Calculated properties

formula & symmetry & experimental value & method & result \\
\hline
calcium plutonium hafnium nitride Ca$_3$PuHf$_2$N$_6$ & C2/m & - & DFT (r2SCAN) & magnetic moment 0.33 Bohr magnetons per atom \\
AgAlS$_2$ (silver aluminum sulfide) & R$\bar{3}$m & AgAlS2 (I-42d): band gap = 3.13 eV (single crystal, room-temperature gap) & hybrid DFT (HSE06) & computed band gap E$_g$ 2.65 eV \\
intermetallic Sc$_6$NbAl$_3$ & P2$_1$/m & - & DFT (r2SCAN) & plasma energy ħω_p 1.41 eV; rms band velocity at the Fermi level 1.40 ×10⁵ m/s; ρ$_{0λ}$ product 37.4 ×10⁻¹⁶ Ω m²; ħω_p,min 1.24 eV; ω$_p$,max 1.62 eV; ρλ along the most favorable axis 28.7 ×10⁻¹⁶ Ω m² \\
LaZnInSe3 & Cmcm & - & hybrid DFT (HSE06) & computed direct gap E$_g$^dir 2.12 eV; computed E$_g$ (with SOC) 2.06 eV \\
C$_{16}$H$_{12}$N$_2$O$_5$ & P$\bar{1}$ & - & r²SCAN+rVV10 & ⟨V$_{Bader}$⟩(C) 9.4 Å³; ⟨V$_{Bader}$⟩(H) 5.6 Å³; ⟨V$_{Bader}$⟩(O) 16.7 Å³; ⟨V$_{Bader}$⟩(N) 10.9 Å³ \\
potassium bismuth oxide K$_4$Bi$_2$O$_5$ & P$\bar{1}$ & - & DFT (r2SCAN) & Bi–O nearest-neighbor distance 2.03 Å; K–O nearest-neighbor distance 2.63 Å \\
yttrium gold sulfide YAuS$_2$ & P6$_3$/mmc & - & r²SCAN+rVV10 & n(Y 4d) per atom summed over filled states 1.7; n(Au 5d) per atom summed over filled states 9.6; centre of gravity of the occupied Au 5d states with respect to the top of the valence band -2.47 eV; n(S 3p) per atom summed over filled states 4.8; centre of gravity of the occupied S 3p states with respect to the top of the valence band -2.62 eV \\
ZrP$_2$ (zirconium diphosphide) & I4/mcm & ZrP2 (Pnma): volume = 16.69 Å³/atom (diffraction) & DFT (r2SCAN) & volume 17.5 Å³/atom \\